Simulation summary

- tetragonal SrRhIrGe$_2$ [I$\bar{4}$m2]: vdW-DF-cx E$_f$ -0.72 eV per atom
- orthorhombic Ta$_6$W$_5$Nb [Immm], -1% biaxial strain parallel to (001): r2SCAN longest Nb–neighbour distance in the first coordination sphere 2.837 Å, perpendicular strain ε$_⊥$ along the (001) normal 1.108 %
- orthorhombic ZnNiO$_2$ [Pmmm]: LDA+U magnetic moment per atom 0.00 μB/atom
- trigonal HfW$_3$Se$_5$Te$_3$ [P3m1]: rVV10 volume 24.2 A^3/atom
- trigonal YFe$_2$S$_6$ [P$\bar{3}$1m]: PBEsol wavenumber of the lowest-lying optical phonon at the Brillouin zone centre (negative if imaginary) -72.51 cm⁻¹
- triclinic Pt$_2$NiPdO$_8$ [P$\bar{1}$]: r2SCAN+rVV10 volume 10.9 A^3/atom
- monoclinic YLuTi$_2$O$_7$ [C2]: r2SCAN E$_f$ -3.65 eV per atom
- LuCu7O12 [Im-3]: PBEsol volume 9.4 A^3/atom
- Zr4AgIn3 [P4/mmm]: r2SCAN+SOC density of states N(E) averaged over approximately E$_F$ ± 0.2 eV 0.634 states/eV per atom
- tetragonal GdCo$_2$Ge$_2$ [I4/mmm]: PBEsol (remark: not the ground state) magnetic moment per atom 1.42 μB/atom
- orthorhombic scandium monosilicide [Pnma]: vdW-DF-cx (remark: doubtful: it includes the strain energy of another functional's geometry) E$_f$ -0.91 eV per atom
- monoclinic Cd$_3$Zn$_2$STe$_4$ [Cm], pressurized to 3 GPa: r2SCAN hole effective mass m$_h$* harmonically averaged over directions 0.254 m_e
- orthorhombic Na$_2$CuSbS$_4$ [Amm2], -1.5% biaxial strain parallel to (001): r2SCAN cell parameter a 4.190 Å, cell length b 7.661 Å, cell length c 12.38 Å, density 3.003 g/cc, mean distance to the closest neighbouring atom 2.425 Å, shortest Cu nearest-neighbour distance 2.263 Å
- monoclinic Hf$_2$Co$_3$Ni$_4$ [C2/m], -1.6% biaxial strain parallel to (010): r2SCAN longest Ni–neighbour distance in the first coordination sphere 2.780 Å, perpendicular strain ε$_⊥$ along the (010) normal 1.432 %
- triclinic Mg$_3$CuTi$_4$N$_8$ [P1]: r2SCAN density 4.040 g/cc, mean distance to the closest neighbouring atom 1.981 Å, cell parameter a 4.210 Å, cell length b 6.078 Å, cell length c 7.068 Å, average nearest-neighbor distance at the 4-coordinate Cu site 2.082 Å
- C4H12F4O2Se2Sn2 [P-1], at 2 GPa: rVV10 wavenumber of the lowest-lying optical phonon at the Brillouin zone centre (negative if imaginary) 61.32 cm⁻¹
- Pd2NiSn4 [R-3m]: SevenNet-l3i5 (machine-learned potential) volume 20.7 A^3/atom
- anatase titanium dioxide, shear strain of +1.5% between the [001] and [110] directions: r2SCAN elastic strain energy 0.419 meV atom⁻¹, shear stress component 0.785 GPa
- Nb11Cr [Cmmm]: GFN1-xTB (tight binding) volume 18.2 A^3/atom
- cubic TiNiAgAl [F$\bar{4}$3m]: EAM (force field) (remark: without LO-TO splitting) maximum zone-center phonon frequency (no LO-TO splitting) 249 cm⁻¹
- KHSO3 [P-1]: PBEsol volume 13.4 A^3/atom
- 4H-tin disulfide, pressurized to 6 GPa: TASK calculated VBM–CBM gap 1.49 eV [measured: SnS2 (4-layer polytype, P63mc) at ambient pressure: band gap = 2.22 eV (optical absorption)]
- orthorhombic Ru$_3$B$_2$ [Imma]: PBEsol density 9.691 g/cc, mean distance to the closest neighbouring atom 2.108 Å, cell parameter a 2.759 Å, cell length b 5.702 Å, cell length c 14.15 Å, mean distance between the Ru site and its first-shell neighbors 2.153 Å
- LiAgIn2Se4 [I-4], +2% biaxial strain in the (100) plane, other dimensions held: HSE06 average electron effective mass 0.17 m_e
- WNi2Si3 [Pmc21], -0.75% biaxial strain in the (100) plane: r2SCAN longest W–neighbour distance in the first coordination sphere 2.838 Å, perpendicular strain ε$_⊥$ along the (100) normal 0.646 %
- tetragonal Mo$_4$CrMn$_3$ [P4/mmm], biaxially strained by +3% in the (001) plane, cell otherwise fixed: r2SCAN (remark: doubtful) magnetic moment per atom 0.58 μB/atom
- tetragonal GdSnO [P4/nmm]: PBEsol E$_f$ -2.25 eV per atom
- trigonal CdZnSi$_2$O$_6$ [P3m1]: MACE-MPA-0 (machine-learned potential) wavenumber of the lowest-lying optical phonon at the Brillouin zone centre (negative if imaginary) 43.50 cm⁻¹
- tetragonal Ti$_6$MnCo [I4/mmm]: r2SCAN volume 15.0 A^3/atom
- Ag3Cu5 [P2/m], +1.5% biaxial strain in the (001) plane: r2SCAN (remark: doubtful: the k-mesh, or the interpolation on it, may be too coarse) density of states N(E) averaged over approximately E$_F$ ± 0.2 eV 0.284 states/eV per atom
- spinel MgV2O4 [Fd-3m]: PBEsol (remark: not the ground state) density of states N(E) averaged over approximately E$_F$ ± 0.4 eV 0.649 states/eV per atom, spin polarization ratio near the Fermi energy 72.56 %, Voigt–Reuss–Hill shear modulus 49.07 GPa, Young's modulus (Voigt–Reuss–Hill average) 134.6 GPa, elastic stiffness c11 212.8 GPa, elastic stiffness c12 156.1 GPa
- monoclinic Hf$_2$VSe$_4$Te$_2$ [Cm]: r2SCAN+D3(BJ) density 7.074 g/cc, mean distance to the closest neighbouring atom 2.638 Å, cell parameter a 19.29 Å, cell length b 3.692 Å, cell length c 6.453 Å, β angle of the conventional unit cell 90.12 °